DFT results

At the PBEsol+D3(BJ) level, C6H10N4O [P-1] (remark: doubtful) shows a hole mass (harmonic mean over directions) of 5.115 m_e.
At the DFT-PBEsol level, LaFe4Al8 [I4/mmm, #139] (under biaxial strain of -2.25% in the (001) plane, other dimensions fixed) shows a mean distance to the nearest neighbour of 2.556 Å, a shortest distance from La to its first shell of neighbours of 2.935 Å and a longest distance from La to its first shell of neighbours of 3.272 Å.
At the r²SCAN+D3(BJ) level, Sb4SSeTe4 [Cm, #8] shows a calculated smallest direct gap of 0.545 eV.
At the DFT (LDA) level, IrPtPdSi3 [P4mm, #99] shows a volume of 14 Å³/atom.
At the PBE0 level, C7H13ClN2O5 [P21/c, #14] (strained +1.2% in shear between [001] and [010]) (remark: doubtful: the cell may not be fully relaxed) shows a calculated band gap of 6.9 eV.
At the DFT-r2SCAN level, PtNi2CuTi4 [P4mm] (remark: doubtful) shows a shear modulus (Hill average) of 32.23 GPa and a Poisson's ratio (Hill average) of 0.410.
At the EV93 level, chalcopyrite CuGaSe2 [I-42d, #122] (strained +1.2% in shear between [110] and [001]) shows a calculated smallest direct gap of 0.590 eV. When unstrained CuGaSe2 (chalcopyrite, I-42d) is measured, the band gap is 1.68 eV (300 K).
According to optB88-vdW, C4H10Se [P21, #4] has a mean electron mass of 1.00 m_e.
According to DSH, C4H8N2O3 [P21, #4] (pressure: 2 GPa) has a calculated band gap of 8.4 eV. Measurements on C4H8N2O3 (P21) at ambient pressure find an optical gap of 4.95 eV (powder, 300 K, optical absorption onset).
At the DFT-r2SCAN level, PtS [F-43m, #216] shows an energy of formation of 0.0 eV/atom. Experiment gives PtS (cooperite, P42/mmc) a formation enthalpy of -81.6 kJ/mol.
At the DFT-PBEsol level, Ga2Al4N3As3 [P3m1, #156] (under uniaxial strain of -0.8% in the [1-100] direction) shows a volume of 16 Å³/atom.
According to DFT (LDA), Al3GaPAs3 [Cm, #8] (remark: doubtful: it includes the strain energy of another functional's geometry) has an energy of formation of -0.5 eV/atom.
According to r²SCAN+D3(BJ), C18H10Cl2O2S2 [P-1, #2] (under uniaxial strain of -2.4% in the [100] direction) (remark: without LO-TO splitting) has a top optical phonon of 3214 cm-1.
According to TASK, a nanosheet of Ge2Bi2Se5 has a calculated band gap of 1.2 eV.
At the DFT-HSE06 level, CoRuHf3Si4 [Cm, #8] shows a volume of 15 Å³/atom.
At the EV93 level, Sn3Bi2Se3Te3 [C2/m, #12] ((010)-plane biaxial strain: +3%) shows a calculated band gap of 0.0 eV.